DFT results

1. barium dititanate (BaTi2O5) in C2/m, monoclinic, +1.12% [100]/[010] shear strain: PBEsol (remark: doubtful: the cells may differ in a second way, such as a distortion that only some of them made, so their differences needn't come from the stated change) calculated bandgap 1.84 eV [measured: BaTi2O5 (C2): optical gap = 3.4 eV (roughly, at an unstated temperature, from the optical absorption edge, on a single crystal)]
2. Ag-In compound Ag3In2 in P-3m1, trigonal: HSE06 volume per atom 21.4 Å^3/atom
3. W-Pt compound W3Pt in Pm-3n, cubic, using the V3Pt cell parameters: PBEsol polycrystalline P-wave velocity 5.945 km s⁻¹, shear sound speed (polycrystalline) 2.779 km s⁻¹, Debye temperature from elastic constants 391.8 K
4. RbAlSe2O8 in P-3m1, trigonal, under 8 GPa pressure: PBEsol (remark: doubtful) harmonic mean of the directional hole effective masses 2.566 m_e
5. rubidium iron fluoride (Rb2FeF5) in P4/mmm, tetragonal, under uniaxial strain of -3% in the [001] direction: PBEsol strain energy 5.229 meV/atom, σ (uniaxial, tension positive) -3.007 GPa
6. silver chromium tin sulfide (Ag2Cr2SnS6) in C2/c, monoclinic: MACE-MPA-0 (machine-learned potential) formation energy from the elements -0.46 eV/atom
7. niobium cobalt gallium arsenide (Nb2Co2GaAs) in I-42d, tetragonal: HSE06 volume per atom 14.9 Å^3/atom
8. Rh-Al-Sn compound Rh2Al2Sn in P-3m1, trigonal: PET-OMAD-S (machine-learned potential) formation energy from the elements -0.67 eV/atom